{"compound": "rhombohedral SrCu6F8", "space_group": "R-3, No. 148", "method": "HSEsol", "calculated lowest direct bandgap [eV]": 1.882}
{"compound": "Sn5Pb2Si3", "space_group": "Imm2", "method": "MACE-MPA-0 (machine-learned potential)", "remark": "doubtful: it relaxed to a cell whose proportions differ from the given one's by over 8%", "cell volume per atom [Å³/atom]": 31.6}
{"compound": "Li2SrPH", "space_group": "Cmcm", "method": "DFT-HSE06", "calculated lowest direct bandgap [eV]": 2.479}
{"compound": "orthorhombic BaSnS3", "space_group": "Cmcm, No. 63", "method": "DFT-r2SCAN", "calculated band gap [eV]": 0.36}
{"compound": "pyrite-type GeN2", "space_group": "Pa-3", "method": "DFT-r2SCAN", "calculated band gap [eV]": 2.93}
{"compound": "orthorhombic MgV2O5", "space_group": "Cmcm, No. 63", "system": "at 6 GPa", "method": "DFT-HSE06", "calculated band gap [eV]": 3.45}
{"compound": "cubic VPt3", "space_group": "Pm-3m, No. 221", "system": "+3% biaxial strain in the (001) plane", "method": "PBEsol+SOC", "magnetic moment [μB/atom]": 0.32, "experiment": "unstrained VPt3 (Pm-3m): saturation moment per atom = 0.025 μB (4.2 K, high-field magnetization to 150 kOe)"}
{"compound": "V6WPd", "space_group": "I4/mmm", "method": "r2SCAN+D3(BJ)-ATM", "cell volume per atom [Å³/atom]": 13.5}
{"compound": "orthorhombic HfMoFe", "space_group": "Imma, No. 74", "method": "DFT-PBEsol", "cell volume per atom [Å³/atom]": 15.3}
{"compound": "hexagonal ZnSnSSe", "space_group": "P6_3mc, No. 186", "method": "GLLB-SC", "calculated band gap [eV]": 1.56}
{"compound": "rhombohedral Y6WS12", "space_group": "R-3, No. 148", "system": "-2.4% biaxial strain in the (0001) plane, other dimensions held", "method": "DFT-PBEsol", "m_h* (harmonic average over directions) [mₑ]": 0.588, "E(ε) − E(0) [meV/atom]": 15.77, "average in-plane stress (tensile positive) [GPa]": -4.700}
{"compound": "Mg3La3Pt2Pd", "space_group": "P-62m", "system": "+1% biaxial strain in the (0001) plane, other dimensions held", "method": "DFT-r2SCAN", "density of states within about 0.2 eV of the Fermi energy [states/eV per atom]": 0.733, "E(ε) − E(0) [meV/atom]": 2.159, "average in-plane stress (tensile positive) [GPa]": 1.394}